According to r2SCAN, NbVP [Pnma] has an atomic volume of 13.9 A^3/atom. According to r2SCAN+rVV10, Ag2HgSiTe3Se [Cm] has an atomic volume of 29.3 A^3/atom. At the r2SCAN level, MnPd7 [Fm-3m] shows an atomic volume of 14.9 A^3/atom. At the r2SCAN level, Nb3Te4 [P63/m] shows an atomic volume of 26.5 A^3/atom. Measurements on it find a volume of 25.69 Å³/atom (diffraction). At the r2SCAN+rVV10 level, zinc-blende InAs [F-43m] shows an atomic volume of 28.1 A^3/atom. As measured, InAs (F-43m) has a volume of 27.79 Å³/atom (diffraction). At the r2SCAN level, NdCo2Ga5 [Immm] shows an atomic volume of 16.5 A^3/atom. According to HSE06, Mn2Ti3O8 [R-3m] has an atomic volume of 11.7 A^3/atom. According to r2SCAN, α-Rh2As has an atomic volume of 15.4 A^3/atom. According to r2SCAN, Ca3AsP2 [P-62m] has an atomic volume of 24.9 A^3/atom. At the r2SCAN level, MnCoB [Fmmm] shows an atomic volume of 9.1 A^3/atom. At the r2SCAN+rVV10 level, Sb8Se3 [R-3m] shows an atomic volume of 29.3 A^3/atom. According to r2SCAN+rVV10, stannite Cu2CdSiTe4 [I-42m] has an atomic volume of 27.6 A^3/atom. According to r2SCAN, GeSi2O6 [C2/c] has an atomic volume of 14.0 A^3/atom. According to SCAN, calcite-type ScBO3 [R-3c] has an atomic volume of 9.9 A^3/atom. When it is measured, the volume is 9.93 Å³/atom (diffraction). According to r2SCAN, LiAl3P2Se2 [P-4m2] has an atomic volume of 21.7 A^3/atom. According to r2SCAN, Dy4CoCd [F-43m] has an atomic volume of 24.7 A^3/atom. According to r2SCAN, Fe3Co3Ga2 [Pmmm] has an atomic volume of 11.7 A^3/atom. According to r2SCAN, Sc4Ni3Si [Pmm2] has an atomic volume of 16.9 A^3/atom. According to r2SCAN+rVV10, CuMgInTe3 [I-42d] has an atomic volume of 31.0 A^3/atom. According to r2SCAN, Ti5Sb [Cmmm] has an atomic volume of 17.8 A^3/atom. At the r2SCAN+U level, Sr3RuO6 [R-3] shows an atomic volume of 15.8 A^3/atom. At the r2SCAN level, Zr2MnFe3 [R-3m] shows an atomic volume of 15.1 A^3/atom. At the r2SCAN+rVV10 level, HgGa4As4Se [R3m] shows an atomic volume of 23.6 A^3/atom. At the r2SCAN+rVV10 level, Zn5TeSe4 [I-4m2] shows an atomic volume of 23.5 A^3/atom.